Calculated properties

Q: What does r2SCAN give for AlSbO4(100) (space group I4_1md, tetragonal)?
A: The surface energy σ is 1.39 J/m2.

Q: What does AMSET without the carriers' screening of phonons (r²SCAN's bands fitted to HSE06's, with spin-orbit coupling) give for Rh3BiS6 (space group P-31c, trigonal) (temperature: 900, bands: hse06, carriers: holes, doping: 19)?
A: The S (AMSET, p = 10¹⁹ cm⁻³, T = 900 K) is 382 μV K⁻¹, the p-type PF_max (AMSET, 900 K) is 17.9 μW/(cm K²), the doping-optimised p-type AMSET power factor along the most favourable axis at 900 K is 19.2 μW/(cm K²), the AMSET peak σS² along the most favorable axis divided by σS² along the least favorable axis at equal p-type doping and 900 K is 1.3 and the maximum p-type thermoelectric figure of merit at 900 K (assumed κ_L) is 1.12.

Q: What does r2SCAN give for AlSc3B4N2 (space group R-3m, rhombohedral)?
A: The total magnetic moment per atom is 0.00 Bohr magnetons per atom.

Q: What does PBEsol give for TiHf3N4(100) (space group I4/mmm, tetragonal)?
A: The workfunction is 2.43 eV.

Task: estimate the r²SCAN+U result for NbNiLaBaO6 (space group P2_1/m, monoclinic).
Answer: atomic volume 13.2 Å3/atom

Q: What does r2SCAN give for HfBaSe3 (space group Pbca, orthorhombic)?
A: The D_calc is 6.33 g/cm^3, the energy above the lowest-energy combination of other phases is 27 meV/atom and the cohesive energy per atom is 5.10 eV/atom.

Q: What does HSE06 give for Ge2As2S7 (space group Fdd2, orthorhombic)?
A: The calculated electronic band gap is 3.40 eV.

Task: estimate the r2SCAN result for Sn2Pb2Sb2Te (space group R-3m, rhombohedral).
Answer: energy width of the hyperbolic regime 0.00 eV, C* 1, lightness in CIE L*a*b* colour space 91, a* (redness/greenness) -1, CIELAB b* -1 and smallest principal plasma frequency ħω_p 1.99 eV

As measured, Y2SiO5 (C2/c) has a formation enthalpy of -2868 kJ/mol, or -3.716 eV/atom (high-temperature drop solution calorimetry).
Task: estimate the r2SCAN result for X2-Y2SiO5.
Answer: formation enthalpy -3.66 eV/atom

Task: estimate the r2SCAN result for Y2KS3 (space group P-3m1, trigonal).
Answer: shear modulus μ 38 GPa and Young's modulus of elasticity 93 GPa

Task: estimate the Boltzmann equation in the hybrid HSE06 result for ScY2N3 (space group P-3m1, trigonal).
Answer: HSE06 BTE fraction of phonon thermal conductivity arising from intermode tunneling at room temperature 3.82 %, ratio of largest to smallest principal lattice thermal conductivity at room temperature from the phonon Boltzmann equation at the HSE06 level 1.06, HSE06 Boltzmann-transport lattice thermal conductivity κ_l along the poorest-conducting direction at room temperature 11.97 W m-1 K-1, mean relative phonon linewidth at room temperature (BTE, HSE06) 2.02 % and average lattice thermal conductivity at room temperature (HSE06) 12.5 W m-1 K-1

Q: What does HSE06 give for CuGeSbTeSe2 (space group R3m)?
A: The calculated lowest direct bandgap is 0.69 eV, the calculated band gap in the presence of spin-orbit coupling is 0.29 eV, the D_calc is 6.03 g/cm^3 and the energy above the lowest-energy combination of other phases is 109 meV/atom.

Q: What does r2SCAN give for Fe2MgAs2(001) (space group P-4m2, tetragonal)?
A: The surface energy σ is 0.48 J/m2.

Q: What does r2SCAN give for Cs2RbCa2Mo2O12As (space group C2/c, monoclinic)?
A: The D_calc is 4.06 g/cm^3, the energy above the lowest-energy combination of other phases is 29 meV/atom and the cohesive energy per atom is 5.12 eV/atom.

Task: estimate the r²SCAN, from the Fermi surface result for Zn2AuMg (space group F-43m, cubic).
Answer: directionally averaged Drude plasma energy 8.81 eV

Q: What does r2SCAN give for scheelite-type CrSrO4?
A: The shear modulus μ is 32 GPa and the Young's modulus of elasticity is 85 GPa.

Q: What does r2SCAN give for Nb2WO3 (space group P4/mmm)?
A: The bulk modulus B is 278 GPa.

Q: What does r2SCAN give for GaBe8Co (space group R-3m, rhombohedral)?
A: The D_calc is 3.73 g/cm^3, the energy above the lowest-energy combination of other phases is 132 meV/atom, the cohesive energy per atom is 3.78 eV/atom and the electronic density of states at the Fermi level N(E_F) is 0.27 per eV per atom.

Task: estimate the r2SCAN result for Si4C4O (space group P-3m1).
Answer: D_calc 3.20 g/cm^3, energy above the lowest-energy combination of other phases 121 meV/atom and cohesive energy per atom 6.39 eV/atom

Q: What does HSE06 give for SrGe2O5 (space group P-1)?
A: The calculated electronic band gap is 4.34 eV.

Q: What does r2SCAN give for TiRa2O4 (space group P2_1/c, monoclinic)?
A: The atomic volume is 19.0 Å3/atom.

Q: What does linear response in r²SCAN give for ScNiIn (space group P-62m)?
A: The electron-phonon coupling constant λ (r2SCAN) is 0.65.

Q: What does the Bethe-Salpeter equation for an X-ray absorption spectrum (on r²SCAN's bands) give for Cs2NbO2F5 (space group Fmm2, orthorhombic)?
A: The X-ray absorption cross section at the first maximum of the oxygen K edge from the Bethe–Salpeter equation is 6.33 Mb.

Q: What does Boltzmann equation in PET-MAD, on a structure that the potential relaxed and DFT didn't give for KPt2S3 (space group R-3m) (temperature: 300)?
A: The proportion of lattice thermal conductivity due to interband phonon tunnelling at room temperature (Boltzmann transport, machine-learned interatomic potential) is 4.30 %, the four-phonon scattering fraction for heat-carrying phonons at room temperature (BTE, MLIP) is 7.7 %, the phonon mean-free-path at a normalised accumulated thermal conductivity of 0.5 at room temperature (Peierls–Boltzmann equation, ML interatomic potential) is 33.5 nm, the lattice thermal conductivity along the a axis at room temperature from the Boltzmann transport equation with a machine learning interatomic potential is 4.05 W m-1 K-1, the lattice thermal conductivity along the b axis at room temperature from the Boltzmann transport equation with a machine-learning potential is 4.05 W m-1 K-1 and the lattice contribution to the c-axis thermal conductivity at room temperature from Boltzmann transport theory with a machine learning potential (MLP) is 0.65 W m-1 K-1.

Task: estimate the r²SCAN+rVV10 result for NdAsSe (space group Pnma).
Answer: atomic volume 24.1 Å3/atom

Task: estimate the perturbation theory (r²SCAN) result for PbCsSb (space group P6_3mc, hexagonal) (temperature: 600, bands: hse06, carriers: holes, doping: 19).
Answer: electronic dielectric constant supplied to AMSET 11.0

Task: estimate the HSE06 with independent particles result for AgMgF5 (space group Imma).
Answer: Abbe number ν_d calculated with HSE06 bands 13.4 and ε_∞ (HSE06-IPA) 2.46

Q: What does Meep, on r²SCAN give for Ba4Pb3Ti4Nb4O24 (space group R-3m)?
A: The wire grid polarizer contrast ratio at 248 nm is 52.8 dB and the TM transmittance of the wire-grid polarizer at 248 nm is 41 %.

Task: estimate the r2SCAN result for BeZr3B3N (space group R3m, rhombohedral).
Answer: shear modulus μ 192 GPa and Young's modulus of elasticity 447 GPa

Task: estimate the PBEsol, with HSE06's band energies result for SnIn2ZnP4 (space group I-42m, tetragonal).
Answer: weighted electron mobility μ(m*_DOS/m_e)^(3/2) 140 cm²/(V s) and μ_e ∥ c in a uniaxial crystal 4300 cm²/(V s)

Task: estimate the r2SCAN result for AgCdZn2 (space group Cmcm).
Answer: total magnetic moment per atom 0.00 Bohr magnetons per atom

Q: What does HSEsol give for ZrHf2GeO8 (space group I-42m, tetragonal)?
A: The calculated electronic band gap is 6.06 eV.